PET-OMat-S (machine-learned potential) gives NiCuRu₄ (P3m1, #156) an average volume per atom of 13.2 Å3/atom.
r2SCAN meta-GGA predicts that Lu₂MgB₆ (P6/mmm, #191) (P6/mmm order with 67% unlike pairs) has a unit-cell parameter a of 5.513 Å, a lattice parameter c of 3.645 Å, a density of 7.599 g/cm^3 and an average nearest-neighbor distance ⟨dNN⟩ of 2.088 Å.
PET-OMat-S (machine-learned potential) predicts that L10 PtFe (P4/mmm) (+1.6% biaxial strain in the (001) plane, other dimensions held) (remark: not the ground state) has an energy difference ΔE with respect to the unstrained lattice of 7.342 meV per atom and an average in-plane stress (σxx + σyy)/2 (tensile > 0) of 0.483 GPa.
PET-MAD-S 1.6 (machine-learned potential) gives In3PBi2 (P4/mmm) an E_form of 0.15 eV atom⁻¹.
SevenNet-l3i5 (machine-learned potential) gives V3Mo3Sb2 (R32) a minimum optical phonon frequency ω_min at the Γ point (imaginary modes negative) of 103.6 cm^-1.
r2SCAN meta-GGA predicts that MgAg₂SiS₂Se₂ (C2, #5) has a mean bond length between the Mg site and its 4 nearest neighbours of 2.541 Å.
r2SCAN meta-GGA predicts that MoCaO₄ (P4/nbm, #125) has an average volume per atom of 12.9 Å3/atom. When MoCaO4 (I41/a) is measured, the volume is 12.98 Å³/atom (diffraction).
DFT (PBEsol) predicts that La2GaAl2Sn (P-6m2) has a N(E) within ~0.2 eV of EF of 0.433 states/eV per atom.
HSE06+D3 gives Xe (P63/mmc) (at 2 GPa) a calculated Eg (direct) of 7.530 eV and a directionally averaged hole effective mass (harmonic mean) of 1.110 m_0. In the lab, Xe (Fm-3m) at ambient pressure shows a band gap of 9.28 eV (experimental value quoted from Haensel et al.).
HSE06 hybrid DFT gives Zn₇S₅SeTe (R3m, #160) a calculated Eg (direct) of 1.210 eV.
GAM predicts that PdPt₆Fe₅ (Cmmm, #65) (no spin) (remark: doubtful: it includes the strain energy of another functional's geometry) has an energy difference E − E(FM start) of 1544 meV per Fe atom.
DFT (PBEsol) gives L10 PtCo (P4/mmm, #123) an average volume per atom of 12.9 Å3/atom. Experiment gives PtCo (P4/mmm) a volume of 13.34 Å³/atom (diffraction).